Calculated properties

When C substituting for N (site 2 of 3) in B4N3P (Cm) (1 in 15) is calculated with DFT-PBEsol, the lattice constant a is 6.029 Å, the lattice constant b is 2.579 Å, the lattice constant c is 9.221 Å, the mean distance from the doped site to its 3 nearest neighbours is 1.489 Å and the change in volume per atom is 0.996 %.
We ran PET-OMat-S+D3(BJ) (machine-learned potential) on Sb4SeS3I4 (Pm) and found that its volume is 29.4 Å³/atom.
We ran PBE+D3(BJ) on monoclinic Hf3Zr2S10 (C2/m) and found that its calculated smallest direct gap is 0.913 eV.
When the (001) surface of tetragonal CaMoO4 (I4_1/a) (8.3 Å film) is calculated with DFT (LDA), the electron affinity is 4.30 eV.
When monoclinic Ag2CuSn (P2_1/m) is calculated with PET-OMAD-S (machine-learned potential) (remark: without LO-TO splitting), the top optical phonon is 182 cm-1.
We ran rev-vdW-DF2 on WMoS2Te2 (Cm) and found that its volume is 22.2 Å³/atom.
We ran DFT-r2SCAN on the (110) surface of B2 RuAl (Pm-3m) (6.3 Å film) and found that its density of states within about 0.2 eV of the Fermi level is 0.801 states/eV per atom.
When a Mo substitutional on vanadium in hexagonal VNb2CN2 (P-6m2) (1 in 4) is calculated with DFT-r2SCAN, the lattice constant a is 2.928 Å, the lattice constant c is 8.438 Å, the mean distance from the doped site to its 6 nearest neighbours is 2.142 Å and the change in volume per atom is 1.042 %.
We ran PET-MAD-S 1.6 (machine-learned potential) on the (11-20) surface of Cd2SeTe (P3m1) (11.3 Å film) and found that its surface energy is 0.25 J/m2.
We ran DFT-HSE06 on trigonal MgZn7O8 (P3m1) and found that its calculated widest gap near the Fermi level is 2.654 eV and its calculated gap between filled and empty levels is 2.654 eV.
We ran DFT-PBEsol on the (100) surface of tetragonal HfZrTi2N4 (I4/mmm) (4.4 Å film) and found that its mean distance to the nearest neighbour is 2.110 Å, its distance between the film's outermost nuclei is 2.292 Å and its shortest distance between two atoms is 2.076 Å.
When cubic Fe4HfMnO8 (F-43m) is calculated with DFT-PBE (remark: not the ground state), the energy of formation is -1.52 eV/atom.
Experimentally, Zr (α (hcp), P63/mmc) has a mean surface energy of 1.9 J/m². When the (111) surface of Zr (Fm-3m) (7.7 Å film) is calculated with DFT-PBE, the surface energy is 1.54 J/m2.
When the (010) surface of orthorhombic Nb2VSn (Ama2) (3.7 Å film) is calculated with DFT (LDA), the calculated band gap is 0.00 eV.
Measurements on VS (Pnma) find a volume of 14.11 Å³/atom (diffraction). When MnP-type VS is calculated with DFT-PBEsol, the volume is 13.0 Å³/atom.
We ran r²SCAN+rVV10 on the (10-10) surface of hexagonal WAs (P6_3mc) (5.2 Å film) and found that its work function is 4.91 eV.
When the (110) surface of tetragonal Li4SrN2 (I4_1/amd) (4.0 Å film) is calculated with MACE-MPA-0 (machine-learned potential), the surface energy is 1.29 J/m2.
When trigonal Au2Cu (P-3m1) is calculated with WC, the density of states within about 0.2 eV of the Fermi level is 0.297 states/eV per atom and the mean Fermi velocity is 11.14 10⁵ m/s.
When the (11-20) surface of rhombohedral Mn2STe (R3m) (4.2 Å film) is calculated with PET-OMat-S (machine-learned potential), the surface energy is 0.27 J/m2.
We ran HSE06@PBE on the (10-10) surface of trigonal Al5InN6 (P31m) (4.8 Å film) and found that its calculated band gap is 2.83 eV.
We ran DFT-r2SCAN on the (010) surface of orthorhombic CoNiGeSi (Pmn2_1) (15.8 Å film) and found that its calculated band gap is 0.00 eV.
We ran DFT-r2SCAN on rhombohedral CuInSn2O6 (R3) and found that its energy of formation is -1.58 eV/atom.
When monoclinic SnSiO4 (P2_1/c) is calculated with DFT-PBEsol, the static permittivity is 15.1.
We ran DFT-PBEsol on the (110) surface of fluorite-type NiSi2 (7.6 Å film) and found that its mean distance to the nearest neighbour is 2.311 Å, its distance between the film's outermost nuclei is 5.695 Å and its shortest distance between two atoms is 2.272 Å.
We ran DFT-PBEsol on the (111) surface of vacancy-ordered double perovskite Cs2HfCl6 (5.9 Å film) and found that its ionization energy is 6.85 eV.
Experiment gives GeSe2O6 (P21/c) a density of 4.336 g/cm³ (α, monoclinic, single crystal, X-ray density from lattice parameters). We ran DFT-r2SCAN on GeSe2O6 (P21/c) and found that its lattice constant a is 5.077 Å, its lattice constant b is 6.856 Å, its lattice constant c is 8.838 Å, its density is 4.257 g/cm³, its mean distance to the nearest neighbour is 1.740 Å and its β of the conventional cell is 124.1 °.
When monoclinic In4GaSb2As3 (Cm) is calculated with PET-OMat-S (machine-learned potential), the energy of formation is -0.19 eV/atom.
We ran rigid-ion Morse (force field) on the (11-20) surface of trigonal MgZnO2 (P3m1) (6.6 Å film) and found that its surface energy is 1.27 J/m2.
When Pb substituting for Ba in Ba3W2O9 (R-3c) (1 in 6) is calculated with WC (remark: doubtful: it includes the strain energy of another functional's geometry), the substitution energy is 4.55 eV.
Experimentally, the (110) surface of GaP (F-43m) has an electron affinity of 3.45 eV (single crystal, (110) face, cleaved surface, approximate preliminary value, photoemission). When the (110) surface of zinc-blende GaP (F-43m) (15.6 Å film) is calculated with PBEsol+SOC, the electron affinity is 4.25 eV.
We ran DFT-PBE on the (11-20) surface of hexagonal KCaCO3F (P-6m2) (5.2 Å film) and found that its calculated smallest direct gap is 3.840 eV.
We ran PET-OMat-S (machine-learned potential) on orthorhombic GaSbSTe2 (Imm2) and found that its volume is 26.9 Å³/atom.